## beta-NaS [P63/mmc], -3% biaxial strain in the (11-20) plane
HSE06@PBE results
calculated Eg^dir: 2.379 eV

## Al₄AsSb₃ [Cm], under biaxial strain of -0.75% in the (010) plane
PBEsol results
V/N: 27 Å^3/atom

## TaW₆ [Fmmm]
GFN1-xTB (tight binding) results
G_VRH: 138.7 GPa
isotropic Young's modulus in the Voigt–Reuss–Hill (VRH) scheme: 357.6 GPa

## Sn₂PtSe₆ [P3̄m1], ε = +2.4% along [112̄0], all other strain components zero
PET-MAD-S 1.6+D3(BJ) (machine-learned potential) results
total energy per atom referenced to zero strain: 5.096 meV per atom
uniaxial stress (tension positive): 2.730 GPa

## GaInO₃ [R3̄c]
r2SCAN results
hole conductivity effective mass (directional harmonic mean): 1.401 m_e

## BaZrO₃ [I4/mcm]
PBEsol results
V/N: 15 Å^3/atom
measured: BaZrO3 (Pm-3m): volume = 14.73 Å³/atom (diffraction)

## TiNi₂Al [Fm3̄m]
PET-OMat-S (machine-learned potential) results
G_VRH: 61.07 GPa
isotropic Young's modulus in the Voigt–Reuss–Hill (VRH) scheme: 162.9 GPa
elastic tensor component C11: 204.9 GPa
elastic tensor component C12: 142.9 GPa
elastic tensor component C44: 95.92 GPa
Poisson's ratio (Hill): 0.334
measured: TiNi2Al (phase not stated): Young's modulus = 262.3 GPa (reaction phase in brazed joint, nanoindentation)

## Al₂PAs [R3m], at 2 GPa
PW91 results
calculated energy gap: 1.4 eV